According to PET-OMAD-S (machine-learned potential), BiAs₃ [R3̄m] has a volume of 25.3 Å³ per atom.
According to GGA-PBEsol, PtCaSi [P2₁3] has a volume of 20.9 Å³ per atom.
According to HSE06 hybrid DFT, Cd₂SePo [I4̄2d] has a volume of 33.4 Å³ per atom.
At the GFN1-xTB (tight binding) level, rock salt AlAs [Fm3̄m] shows a volume of 16.5 Å³ per atom. Experiment gives AlAs (F-43m) a volume of 22.67 Å³/atom (diffraction).
According to GGA-PBEsol, Cd₂ZnTe₃ [Cmc2₁] has a volume of 31.7 Å³ per atom.
At the GGA-PBEsol level, In₄Pd₅Hf [P4/mmm] shows a volume of 17.4 Å³ per atom.
At the r2SCAN+SOC level, AlIn₂Zr₃ [P4/mmm] shows a volume of 21.0 Å³ per atom.
According to HSE06 hybrid DFT, CuRbH₂ [Fd3̄m] has a volume of 15.1 Å³ per atom.